Simulation summary

r2SCAN+D3(BJ) predicts that GaBNAs (P-6m2, #187) (remark: without LO-TO splitting) has a highest phonon wavenumber at q = 0 (without LO–TO splitting) of 936 cm^-1.
GFN1-xTB (tight binding) gives cooperite (platinous sulfide) (biaxially strained by +1.5% in the (100) plane, cell otherwise fixed) (remark: without LO-TO splitting) a highest phonon wavenumber at q = 0 (without LO–TO splitting) of 352 cm^-1.
DFT (PBEsol) predicts that trigonal trimagnesium diarsenide (biaxially strained by +2% in the (10-10) plane, cell otherwise fixed) (remark: without LO-TO splitting) has a highest phonon wavenumber at q = 0 (without LO–TO splitting) of 272 cm^-1.
MACE-MPA-0 (machine-learned potential) gives Sr2TaSnO6 (P4/mmm, #123) (remark: without LO-TO splitting) a highest phonon wavenumber at q = 0 (without LO–TO splitting) of 580 cm^-1.
Tersoff (force field) gives ordered Si0.5Ge0.5 (Pmma, #51) (-2.4% [001] uniaxial strain, lateral dimensions fixed) (remark: without LO-TO splitting) a highest phonon wavenumber at q = 0 (without LO–TO splitting) of 530 cm^-1. Experimentally, Si0.5Ge0.5 (diamond-type random alloy, Fd-3m) has a highest zone-centre phonon of 490 cm⁻¹ (film, 300 K, Raman scattering).
DFT (PBEsol) gives Cu2GaScO4 (P-3m1, #164) (remark: without LO-TO splitting) a highest phonon wavenumber at q = 0 (without LO–TO splitting) of 744 cm^-1.
SevenNet-l3i5 (machine-learned potential) gives PdNi2Sn (Fm-3m) (remark: without LO-TO splitting) a highest phonon wavenumber at q = 0 (without LO–TO splitting) of 200 cm^-1.
PET-OMat-S (machine-learned potential) predicts that ScBi2BO6 (R3, #146) (remark: without LO-TO splitting) has a highest phonon wavenumber at q = 0 (without LO–TO splitting) of 1088 cm^-1.
PET-OMat-S (machine-learned potential) gives Ga2CGe (P6_3/mmc, #194) (remark: without LO-TO splitting) a highest phonon wavenumber at q = 0 (without LO–TO splitting) of 387 cm^-1.
GFN1-xTB (tight binding) predicts that ordered PbS0.2Te0.8 (I4/mmm, #139) (remark: without LO-TO splitting) has a highest phonon wavenumber at q = 0 (without LO–TO splitting) of 263 cm^-1.
MACE-MPA-0 (machine-learned potential) gives YAl3O6 (C2/m, #12) (remark: without LO-TO splitting) a highest phonon wavenumber at q = 0 (without LO–TO splitting) of 843 cm^-1.
PET-OMat-S (machine-learned potential) gives IrCo2Ni (P4/mmm, #123) (remark: not the ground state; without LO-TO splitting) a highest phonon wavenumber at q = 0 (without LO–TO splitting) of 236 cm^-1.
DFT (LDA) predicts that 2H-tungsten(IV) selenide ((0001) in-plane biaxial strain of +1%) (remark: without LO-TO splitting) has a highest phonon wavenumber at q = 0 (without LO–TO splitting) of 307 cm^-1. Measurements on unstrained WSe2 (P63/mmc) find a highest zone-centre phonon of 310 cm⁻¹ (resonant Raman scattering).
DFT (PBE) predicts that Cd4SnSiO8 (F-43m) (remark: without LO-TO splitting) has a highest phonon wavenumber at q = 0 (without LO–TO splitting) of 721 cm^-1.
MACE-MPA-0 (machine-learned potential) predicts that La2YTi3O9 (P4/mmm, #123) (remark: without LO-TO splitting) has a highest phonon wavenumber at q = 0 (without LO–TO splitting) of 635 cm^-1.
SevenNet-l3i5 (machine-learned potential) predicts that V2HfCN2 (P3m1, #156) (remark: without LO-TO splitting) has a highest phonon wavenumber at q = 0 (without LO–TO splitting) of 736 cm^-1.